Simulation summary

When MgZn2S3 (Cc) is calculated with HSEsol, the computed band gap is 3.79 eV. When Cd4GeSiO8 (I-4) is calculated with DFT-PBE, the computed band gap is 1.41 eV. When rutile TiO2 (P42/mnm) is calculated with WC, the computed band gap is 1.84 eV. As measured, it has a band gap of 3.03 eV (rutile). When wurtzite gallium phosphide (P63mc) is calculated with PBE+D4, the computed band gap is 1.40 eV. Experiment gives GaP (P63mc) a band gap of 2.19 eV (nanostructure, film, 10 K, photoluminescence excitation).